DFT results

- Mg3Cd3Se5Te (P3m1): LAK (remark: doubtful: it includes the strain energy of another functional's geometry) formation energy per atom -1.06 eV atom⁻¹
- BaCd3Se4 (P63/mmc): HSE06 formation energy per atom -0.97 eV atom⁻¹
- HfPSe (Immm): PBEsol formation energy per atom -1.18 eV atom⁻¹
- ZnLuNO (Pmma): r2SCAN+D4 formation energy per atom -1.90 eV atom⁻¹
- BeSeTeZn (Pmc21): r2SCAN+D3(BJ)-ATM (remark: doubtful: it includes the strain energy of another functional's geometry) formation energy per atom -0.63 eV atom⁻¹
- IrMgRhZr (F-43m): SevenNet-l3i5 (machine-learned potential) formation energy per atom -0.80 eV atom⁻¹
- Ge9Pb (Cm): MACE-MPA-0 (machine-learned potential) formation energy per atom 0.08 eV atom⁻¹
- Bi2La3PSbY (Pm): r²SCAN formation energy per atom -1.42 eV atom⁻¹
- NaCuS (P63/mmc): r²SCAN formation energy per atom -0.81 eV atom⁻¹
- K2NaO9Ta3 (P-3m1): HSE06 formation energy per atom -2.73 eV atom⁻¹
- Pb3Hg2Se3Te2 (Cm): WC (remark: doubtful: it includes the strain energy of another functional's geometry) formation energy per atom -0.29 eV atom⁻¹
- Al4As3Ga2P3 (P-4m2): r²SCAN formation energy per atom -0.61 eV atom⁻¹
- η-AuSn4 (Ccce): mBEEF formation energy per atom -0.08 eV atom⁻¹ [measured: AuSn4 (Aea2): formation enthalpy -39.5 kJ/mol (by solution calorimetry)]
- BaGeIn4Si2 (P4/mmm): optB88-vdW formation energy per atom -0.03 eV atom⁻¹
- PdV4Zn (P4/mmm): HSE06 formation energy per atom -0.10 eV atom⁻¹
- AgPdP (F-43m): MACE-MPA-0 (machine-learned potential) formation energy per atom -0.05 eV atom⁻¹
- LaO3Sc (R3c): PBEsol formation energy per atom -3.62 eV atom⁻¹
- SeTe2Y3 (P-3m1): HSE06 formation energy per atom -1.67 eV atom⁻¹
- Ca4Ni (Pm-3m): LAK formation energy per atom 0.04 eV atom⁻¹
- Cu2CdZnO4 (I-42m): r²SCAN formation energy per atom -0.99 eV atom⁻¹
- Al3Au6Nb2Ta (Cmmm): PET-OMAD-S (machine-learned potential) formation energy per atom -0.25 eV atom⁻¹
- As2MgO6 (P-31m): rev-vdW-DF2 formation energy per atom -1.77 eV atom⁻¹
- MoP2Si2Ta (P4mm): AM05 formation energy per atom -0.60 eV atom⁻¹
- CNRuTi (Amm2): HSE06 formation energy per atom -0.27 eV atom⁻¹